Simulation summary

O2Si (Ima2, orthorhombic)
functional: PET-OMAD-S (machine-learned potential)
average volume per atom: 18 Å³ per atom
measured: O2Si (P3121): volume = 12.62 Å³/atom (diffraction)

ordered Mg0.5Zn0.5O (P-3m1, trigonal)
functional: optB86b-vdW+U
average volume per atom: 9 Å³ per atom

CrF7SnTl (Cmcm, orthorhombic)
functional: PBE+U
average volume per atom: 16 Å³ per atom

NbP (I4_1md, tetragonal), (001) biaxial strain, ε = -1%
functional: MACE-MPA-0 (machine-learned potential)
average volume per atom: 15 Å³ per atom